Computed values

Ta₂AgF₁₂ [No. 2] / r2SCAN+D3(BJ) / volume: 14.1 Å3/atom [lab value: volume = 14.84 Å³/atom (diffraction)]
VPd₂ [No. 71] / DFT (PBEsol) / volume: 13.8 Å3/atom [lab value: volume = 14.18 Å³/atom (diffraction)]
Y₂O₂Cl₅ [No. 65] / DFT (PBEsol) / volume: 25.3 Å3/atom
Ir₄As₄TeSe₃ [No. 146] / HSE06 hybrid DFT / volume: 18.0 Å3/atom
WRuCu₂Al₆ [No. 38] / PET-OMAD-S (machine-learned potential) / volume: 13.9 Å3/atom
Hf₂TiSnS₈ [No. 12] / MACE-MPA-0+D3(BJ) (machine-learned potential) / volume: 21.0 Å3/atom
CuInS₂ [No. 160] / PET-MAD-S 1.6+D3(BJ) (machine-learned potential) / volume: 20.8 Å3/atom [lab value: CuInS2 (I-42d): volume = 21.04 Å³/atom (diffraction)]
Tl₂HgSnS₄ [No. 5] / DFT (PBEsol) / volume: 26.0 Å3/atom